Calculated properties

- TiTaSb in I4/mmm: PBEsol second-order elastic constant C$_{33}$ 285.6 GPa, second-order elastic constant C$_{44}$ 31.07 GPa, Poisson's ratio (Hill) 0.378
- Mg$_{14}$YSn in P$\bar{6}$m2, neutral Sn$_{Mg}$ (next to 12 Mg), 32 atoms per supercell: r2SCAN density of states within about 0.4 eV of the Fermi energy 0.482 states/eV per atom
- FeCoPt$_{4}$Ni$_{2}$ in I4/mmm: EAM (force field) minimum optical phonon frequency ω$_{min}$ at the Γ point (imaginary modes negative) 78.80 cm⁻¹
- In$_{2}$TeS, P$_{S}$ in a sheet, 1/9 substitution: HSE12 (remark: doubtful) calculated largest energy gap near the Fermi level 1.084 eV
- K₂LiGaP₂ in Ibam: PBEsol static dielectric constant 12
- MgAl$_{2}$Se$_{3}$S in Cm: TM (remark: doubtful) harmonic average of the effective mass of holes over crystal directions 0.755 m_e
- GeSb$_{2}$Te$_{4}$ in R3m, Tl$_{Ge}$, 1/4 substitution: HSE06 (remark: doubtful: it includes the strain energy of another functional's geometry) energy of substitution 0.0 eV
- HfSn$_{3}$S$_{6}$Se$_{2}$ in P3m1, neutral Se$_{S}$ (site 5 of 6), 36 atoms per supercell: HSE06+D3(BJ) calculated largest energy gap near the Fermi level 1.176 eV, calculated E$_{gap}$ (HOMO-LUMO) 1.176 eV
- BaCu2GeS4 in P3121, neutral S vacancy (site 2 of 2), 24-atom cell: r2SCAN mean radial shift ⟨Δr⟩ of the defect's first neighbours (negative if inward) 0.185 Å, maximum displacement of a host atom from its unrelaxed position 0.536 Å
- ZrCrGe in P-62m, (10-10) surface, 17.5 Å film: r2SCAN (remark: doubtful: it includes the strain energy of another functional's geometry) surface energy σ 2.3 J/m²
- Ge$_{2}$SSe in Pmc2$_{1}$, 2D sheet, thickness of 3 layers: HSE06@PBE calculated E$_{gap}$ 1.5 eV [experiment: bulk Ge2SSe (alloy, Pnma): band gap = 1.28 eV (optical absorption)]
- BaPtGa (001) surface in P2$_{1}$3, 13.6 Å slab: PBEsol calculated E$_{gap}$ 0.0 eV
- In$_{4}$P$_{2}$AsSb (11$\bar{2}$0) surface in P3m1, 6.4 Å slab: PET-OMat-S+D3(BJ) (machine-learned potential) surface energy σ 0.6 J/m²
- Sc$_{2}$MnAgC in P4/mmm: MS0 (remark: not the ground state) density of states within about 0.4 eV of the Fermi energy 0.497 states/eV per atom, spin polarisation in the vicinity of the Fermi level -3.90 %, maximum local spin moment 3.435 μ_B
- Fe3Pt in I4/mmm: HISS calculated E$_{gap}$ 0.0 eV
- LaIr$_{2}$GeP in P4/nmm: PBEsol density of states within about 0.2 eV of the Fermi energy 0.455 states/eV per atom, modulus of rigidity (Hill average) 74.59 GPa, VRH Young's modulus 197.1 GPa, second-order elastic constant C$_{11}$ 250.1 GPa, second-order elastic constant C$_{12}$ 143.4 GPa, second-order elastic constant C$_{13}$ 148.6 GPa